Computed values

With optB88-vdW, we obtain for SnP$_2$S$_6$ (R3) a lattice parameter along the a axis of 6.070 angstrom and a c-axis lattice parameter of 19.474 angstrom. In experiments on it, a = 5.999, c = 19.424 Å (layered rhombohedral R3, hexagonal setting). Calculations on rock salt DyAs with LDA yield a lattice parameter along the a axis of 5.674 angstrom. As measured, it has a = 5.79 Å (NaCl type, 298 K). With BEEF-vdW, we obtain for K$_2$Ce(PO$_4$)$_2$ (I4$_1$/amd) a lattice parameter along the a axis of 6.965 angstrom and a c-axis lattice parameter of 17.905 angstrom. Experiment gives K2Ce(PO4)2 (I41/amd) a = 7.032, c = 16.68 Å (diffraction). With r2SCANh, we obtain for chalcopyrite ZnSnAs$_2$ a lattice parameter along the a axis of 5.855 angstrom and a c-axis lattice parameter of 11.737 angstrom. As measured, it has a = 5.851, c = 11.704 Å (chalcopyrite, 298 K).